DFT results

* AgIn (P-6m2, no. 187): r2SCAN volume 20.6 Å³ per atom
* C (R-3m, no. 166): optB88-vdW volume 8.9 Å³ per atom; vs expt.: C (Fd-3m): volume = 5.67 Å³/atom (diffraction)
* rock-salt TaC (Fm-3m), at 4 GPa: revTPSS calculated band gap 0.00 eV
* NiAg2Al (F-43m, no. 216): PBEsol density of states within about 0.2 eV of the Fermi level 0.411 states/eV per atom, mean Fermi velocity 8.561 10⁵ m/s, elastic constant C11 139.8 GPa, elastic constant C12 143.9 GPa, elastic constant C44 48.24 GPa
* YPt5 (P6/mmm): AM05 volume 17.6 Å³ per atom
* TaMo3N4 (P-6m2, no. 187): MACE-MPA-0 (machine-learned potential) shear modulus (Hill average) 181.2 GPa, Young's modulus (Hill average) 471.0 GPa, elastic constant C11 615.5 GPa, elastic constant C12 257.4 GPa, elastic constant C13 254.1 GPa, elastic constant C33 780.6 GPa
* KTaO3 (Pm-3m, no. 221), (001)-plane biaxial strain: +1%: PBEsol energy relative to the unstrained cell 3.620 meV/atom, mean in-plane stress, positive in tension 4.776 GPa
* InAuPdSb (P3m1), on the lattice of InAuCuSb: PBEsol phonon-limited resistivity at 300 K 15.5 μΩ cm